How well do first-principles methods describe shandite-type Rh3In2S2?

Lattice constant c. Calculations give 13.61 Å with r2SCAN. In the lab it is 13.581 Å (293 K, X-ray diffraction).

Lattice constant a. Calculations give 5.634 Å with r2SCAN. Measurements give 5.588 Å (293 K, X-ray diffraction).